DFT results

Mn8Co (I4/mmm); PBEsol (remark: not the ground state; doubtful); formation energy from the elements 0.0 eV atom⁻¹
TlCuHfS3 (Cmcm), substitutional zirconium on the hafnium site (Zr_Hf), 1 of 6 replaced; SevenNet-l3i5 (machine-learned potential); substitutional energy 0.1 eV
TeO3 (R-3c), Sn substituting for Te, 1 in 8; rev-vdW-DF2 (remark: doubtful: it includes the strain energy of another functional's geometry); substitutional energy 1.1 eV
Pd2Sn (P-62m), neutral palladium vacancy defect (v_Pd) (12-fold site), 27-atom simulation cell; r2SCAN; mean outward NN displacement Δr around the defect -0.043 Å; maximum host-atom displacement 0.107 Å
wolframite-type magnesium tungstate, substitutional gold on the magnesium site (Au_Mg), 1 of 4 replaced; AM05 (remark: doubtful: the moment doesn't fit the electron count, so bands are partly filled on this k-mesh); total spin moment m_s of the cell 0.600 Bohr magnetons; highest spin magnetic moment among all atomic sites 0.281 Bohr magnetons
Cu2HfS2Se (C2/m), (001) surface, 6.6 Å film; r2SCAN+rVV10; calculated VBM–CBM gap 0.9 eV
K2LiAlH6 (Fm-3m), Na substituting for K, 1 in 8; r2SCAN; unit-cell edge length a 7.714 Å; mean distance between the dopant and its 12 nearest neighbours 2.681 Å; volumetric strain based on volume per atom -1.890 %
Sr2NiBiO6 (I4/mmm); vdW-DF-C09; electronic density of states near the Fermi level (within about 0.4 eV) 0.534 states/eV per atom
Sc3Co2Al4 (P-6), neutral aluminum on the scandium site (Al_Sc), 27-atom simulation cell; PBEsol; maximum host-atom displacement 0.114 Å
PdNi2Ge4 (R-3m), neutral Ge vacancy (10-fold site), 28-atom cell, from the pure elements; r2SCAN; E_f 1.0 eV
L21 TaCo2Al; PBEsol+DMFT; largest local d moment surviving at long times in the paramagnet 0.474 Bohr magnetons; highest instantaneous on-site magnetic moment of the d electrons 1.449 Bohr magnetons
alpha-nickel molybdate, substitutional cobalt on the molybdenum site (Co_Mo) (site 2 of 2), 1 of 4 replaced; r2SCAN; unit-cell edge length a 9.442 Å; lattice parameter b 8.537 Å; unit cell dimension c 7.633 Å; mean distance between the dopant and its 4 nearest neighbours 1.852 Å; volumetric strain based on volume per atom -3.689 %
Sr2Ga2Al (C2/m), (010) surface, 9.2 Å film; SOGGA; electronic density of states near the Fermi level (within about 0.2 eV) 0.704 states/eV per atom
nickel orthosilicate (Fd-3m), substitutional carbon on the nickel site (C_Ni), 1 of 16 replaced; BEEF-vdW; total spin moment m_s of the cell 30 Bohr magnetons; highest spin magnetic moment among all atomic sites 1.598 Bohr magnetons
Ti5NiSb3 (P63/mcm), substitutional zirconium on the titanium site (Zr_Ti) (8-fold site), 1 of 20 replaced; r2SCAN+SOC (remark: doubtful: it includes the strain energy of another functional's geometry); substitutional energy 0.0 eV
SrCuRhSb2 (P4/nmm), (100) face, thickness t = 4.5 Å; r2SCAN; average distance from each atom to its closest neighbor 2.679 Å; separation of the film's two opposite outermost atomic planes 3.374 Å; closest atom–atom distance 2.564 Å
ordered Sn0.6Ge0.4 (C2); r2SCAN; unit-cell edge length a 6.211 Å; lattice parameter b 31.22 Å; unit cell dimension c 4.389 Å
NbMn2S6 (C2/m); r2SCAN+D3(BJ); mean interlayer d-spacing 5.760 Å
Mn7Fe9 (Pm-3m), substitutional zinc on the manganese site (Zn_Mn) (site 3 of 3), 1 of 14 replaced; PBEsol (remark: doubtful); total spin moment m_s of the cell 47.78 Bohr magnetons
Sb2Se2Te (R-3m), substitutional iron on the antimony site (Fe_Sb), 1 of 14 replaced; LDA; total spin moment m_s of the cell 4.994 Bohr magnetons; highest spin magnetic moment among all atomic sites 3.256 Bohr magnetons
Rh4NiIn5 (P4/mmm), (110) face, thickness t = 8.8 Å; LDA (remark: doubtful: it includes the strain energy of another functional's geometry); surface formation energy 1.5 J m⁻²
PtNi3 (R-3m), (10-10) face, thickness t = 4.5 Å; BEEF-vdW; net spin moment 0.7 Bohr magnetons per atom
Y3PSe2, (10-10) thin film, ~14 Å slab cut parallel to {211} of the cubic parent structure, with In occupying the outermost Y sites; HISS; calculated VBM–CBM gap 0.0 eV
β-mercury sulfide; LC-ωPBE; calculated maximum gap around the Fermi energy 4.984 eV; calculated electronic gap between occupied and empty levels 4.984 eV; vs experiment: HgS (F-43m): optical gap = 0.54 eV (film, absorption edge from transmission and reflection)
PdZrAs2 (P4/nmm), (100) face, thickness t = 7.7 Å; HSE06; calculated VBM–CBM gap 0.0 eV
CaMn2As2 (P-3m1), substitutional silicon on the arsenic site (Si_As), 1 of 12 replaced; HSE06; calculated maximum gap around the Fermi energy 0.301 eV; calculated electronic gap between occupied and empty levels 0.000 eV
LaYSeS (R3m), (11-20) face, thickness t = 12.1 Å; r2SCAN; electronic density of states near the Fermi level (within about 0.2 eV) 0.477 states/eV per atom
Y3C2 (R-3m); PBEsol; volume per atom 21 Å³/atom
ordered La2Cu4GeSb2.5P0.5 (I-42m); MACE-MPA-0 (machine-learned potential); volume per atom 21 Å³/atom
V2Mo (I4/mmm), (110) surface, 8.5 Å film; r2SCAN+SOC; surface formation energy 2.7 J m⁻²
Ti2Ta5 (I4/mmm); r2SCAN; electronic density of states near the Fermi level (within about 0.4 eV) 1.497 states/eV per atom
KHg2AlS4 (I222), neutral mercury on the aluminum site (Hg_Al), 32-atom simulation cell; r2SCAN; total spin moment m_s of the cell 1 Bohr magnetons; highest spin magnetic moment among all atomic sites 0.144 Bohr magnetons